DFT results

Q: What does r²SCAN+rVV10 give for Na6VI8 [Fm-3m]?
A: The volume is 33.8 Å^3/atom.

Q: What does GGA-PBE give for Cs₃W₂Cl₉ [R3m, no. 160]?
A: The calculated lowest direct bandgap is 1.26 eV.

Q: What does r²SCAN give for Zr6Co7Al16 [Fm-3m]?
A: The formation energy per atom is -0.57 eV/atom.

Task: estimate the GGA-PBE result for SrCuBi [P63/mmc] (compare: mixture).
Answer: volume per atom (PBE) 28.34 Å^3/atom and formation energy (DFT-PBE) -0.538 eV/atom

Task: estimate the r²SCAN+D4 result for Al₂NbO₅F [C2/m, no. 12].
Answer: net spin moment 0.00 μB/atom

Q: What does r²SCAN+rVV10 give for weissbergite (thallium antimony sulfide) [P1̄, no. 2]?
A: The ρ is 6.07 g cm⁻³, the E_hull (compound itself excluded from the hull) is -27 meV per atom and the atomization energy per atom is 3.24 eV/atom.
Measurements on TlSbS2 (P-1) find a density of 6.1 g/cm³ (weissbergite, X-ray).

Task: estimate the HSE result for KIn₄Cl₅ [Immm, no. 71].
Answer: calculated band gap 2.25 eV

Q: What does r²SCAN+rVV10 give for Na₄P₂S₇ [Fmm2, no. 42]?
A: The volume is 22.2 Å^3/atom.

Q: What does GGA-PBE give for LiAlSi₂O₆ [P1, no. 1]?
A: The ρ is 1.99 g cm⁻³, the E_hull (compound itself excluded from the hull) is 21 meV per atom and the atomization energy per atom is 6.06 eV/atom.
In the lab, LiAlSi2O6 (spodumene, C2/c) shows a density of 3.18 g/cm³ (single crystal).

Task: estimate the r²SCAN+rVV10 result for Li₂BaSiS₄ [I4̄2m, no. 121].
Answer: volume 21.7 Å^3/atom

Q: What does HSEsol give for RbAgHgTe₂ [I4̄m2, no. 119]?
A: The net spin moment is 0.00 μB/atom.

Q: What does r²SCAN+rVV10 give for MgPdBr₆ [Pnn2, no. 34] (remark: no self-trapped carrier was found)?
A: The energy gain upon hole self-trapping is 0.00 eV.

Q: What does r²SCAN+U give for Ba₂YMoO₆ [I4/mmm, no. 139]?
A: The ρ is 6.19 g cm⁻³.

Task: estimate the r²SCAN result for TiNiGa [P6̄2m, no. 189] (remark: the magnetic order is undecided).
Answer: highest magnetic moment on any atom 0.25 μ_B, magnetization 0.00 T, absolute value of the spin polarization at EF 0.0 % and energy gain of the FM state over the most stable alternative spin configuration -2 meV per magnetic atom

Task: estimate the r²SCAN result for BaCdZn [P6₃/mmc, no. 194].
Answer: volume 31.1 Å^3/atom

Q: What does r²SCAN give for Sr₂Ga [I4/mmm, no. 139]?
A: The volume is 37.7 Å^3/atom.

Task: estimate the PBEsol+U+V result for Cs2CoO3 [C2/m] (element: Co).
Answer: average Hubbard interaction ⟨U⟩ by the linear-response (LR) method 6.62 eV, average metal–ligand intersite Hubbard V from linear response 1.46 eV and fraction of d character at the top of the valence band in PBEsol+U+V 10 %

Q: What does r²SCAN+rVV10 give for MnTa2O6 [P42/mnm]?
A: The ρ is 8.12 g cm⁻³ and the atomization energy per atom is 7.07 eV/atom.
When MnTa2O6 (columbite, Pbcn) is measured, the density is 8.02 g/cm³ (X-ray density).

Task: estimate the r²SCAN+U result for MgAlCrO₄ [Imma, no. 74].
Answer: formation energy per atom -2.95 eV/atom

Q: What does r²SCAN give for LiMnRhO₄ [Imma, no. 74]?
A: The calculated lowest direct bandgap is 1.05 eV.

Q: What does r²SCAN give for MnCrO₃ [Ibca, no. 73]?
A: The net spin moment is 0.00 μB/atom.

Q: What does r²SCAN give for Ti₂MoTc [Fm3̄m, no. 225]?
A: The formation energy per atom is -0.25 eV/atom.

Task: estimate the r²SCAN+rVV10 result for Hg₃O₂ [P2₁/c, no. 14].
Answer: net spin moment 0.00 μB/atom

Q: What does r²SCAN+rVV10 give for thorium nitride iodide [P4/nmm, no. 129]?
A: The ρ is 7.92 g cm⁻³, the E_hull (compound itself excluded from the hull) is -370 meV per atom and the atomization energy per atom is 6.29 eV/atom.

Q: What does rev-vdW-DF2 give for TiCl3 [P-1]?
A: The calculated lowest direct bandgap is 0.11 eV.

Task: estimate the r²SCAN result for SrRhSnF [P4/nmm].
Answer: volume 20.9 Å^3/atom

Task: estimate the r²SCAN result for AgCuF₆ [P312, no. 149].
Answer: elastic shear modulus 38 GPa and tensile modulus 96 GPa

Task: estimate the r²SCAN result for zabuyelite (Li2CO3) [C2/c].
Answer: bulk elastic modulus 60 GPa
When Li2CO3 (C2/c) is measured, the bulk modulus is 31.5 GPa (powder, high-pressure neutron diffraction).

Task: estimate the r²SCAN result for Lu2ZrO3F4 [C2] (gap: HSE06, wavelength: 589, thickness: 500).
Answer: calculated Kane energy parameter of the lowest vertical band-to-band transition 0.12 eV

Q: What does r²SCAN+rVV10 give for Na5Te3 [I4/m]?
A: The volume is 33.5 Å^3/atom.

Q: What does r²SCAN give for TlV₅Se₈ [Cm, no. 8]?
A: The net spin moment is 0.71 μB/atom.

Q: What does r²SCAN give for Eu₃BN₂Br₃ [R3̄m, no. 166]?
A: The formation energy per atom is -1.78 eV/atom.